DFT results

We ran rev-vdW-DF2 on TiMo3S2Se4Te2 (P3m1) and found that its theoretical band gap is 0.00 eV.
When Ni$_{2}$PtCo$_{3}$Fe$_{2}$ (Cmmm, No. 65) is calculated with r²SCAN, the volume is 11.7 Å³ per atom.
In experiments on Cu2USi2 (I4/mmm), the volume is 15.75 Å³/atom (diffraction). We ran HSE on Cu$_{2}$USi$_{2}$ (I4/mmm, No. 139) and found that its volume is 16.2 Å³ per atom.
We ran LAK on Sb2RuFeO6 (Cm) and found that its density of states within about 0.2 eV of the Fermi level is 0.187 states/eV per atom, its spin polarisation near the Fermi level is -99.89 % and its largest spin moment on one atom is 4.114 μB.
We ran MACE-MPA-0 (machine-learned potential) on BaCa3Rh6Cu2 (R3m) (-3.6% uniaxial strain along [0001], other dimensions held) and found that its energy relative to the unstrained cell is 12.22 meV/atom and its uniaxial stress, positive in tension is -6.053 GPa.
We ran PET-MAD-S 1.6 (machine-learned potential) on La12Zn3Al (P4/mmm) (remark: without LO-TO splitting) and found that its highest zone-center phonon frequency is 194 cm⁻¹.
When InRhFeHf (P$\bar{4}$2m, No. 111) is calculated with LAK, the density of states within about 0.4 eV of the Fermi level is 0.182 states/eV per atom.
We ran GGA-PBEsol on Cr$_{2}$MoNbN$_{2}$ (P4mm, No. 99) and found that its density of states within about 0.2 eV of the Fermi level is 0.413 states/eV per atom.